First-principles data

At the DFT-LDA level, a two-dimensional crystal of Bi3 Sb1 Se3 Te3 shows an ionization potential of 5.65 eV. According to GGA-PBE, vacancy-ordered double perovskite K₂PtI₆ (space group Fm-3m, #225) has an average volume per atom of 41.2 A^3/atom. Measurements on K2PtI6 (P4/mnc) find a volume of 37.90 Å³/atom (diffraction).